- ZnCd<sub>15</sub>Mg<sub>8</sub>S<sub>24</sub> in P1, (13-1) facet: r2SCAN surface energy 0.5 J/m2
- SnPtS in Pca2<sub>1</sub>: r2SCAN E<sub>f</sub> -0.7 eV per atom
- Na<sub>2</sub>Ba<sub>6</sub>Nb<sub>2</sub>O<sub>17</sub>P<sub>2</sub> in P-3m1: r2SCAN average volume per atom 15 Å^3/atom [observed: volume 14.69 Å³/atom (diffraction)]
- Zr<sub>3</sub>Lu<sub>4</sub>O<sub>12</sub> in P-1: r2SCAN E<sub>f</sub> -3.8 eV per atom